Calculated properties

Calculations on Ba3O7Sn2 (space group Cmmm, #65) (biaxially strained by +2% in the (001) plane, cell otherwise fixed) with r2SCAN yield a static εr of 23.9.
Calculations on CdFr2Te2 (space group Ibam, #72) with r2SCAN yield a static εr of 8.4.
Calculations on Cl2Rb (space group I4/mmm, #139) with r²SCAN+D4 yield a static εr of 8.9.
Calculations on chalcopyrite AlCuSe2 (space group I-42d, #122) (ε_biax = -1% in the (100) plane) with PBEsol (remark: doubtful) yield a static εr of 10.1. Experiment gives unstrained AlCuSe2 (I-42d) a static permittivity of 8.28 (in the basal plane, polarised infrared reflectivity).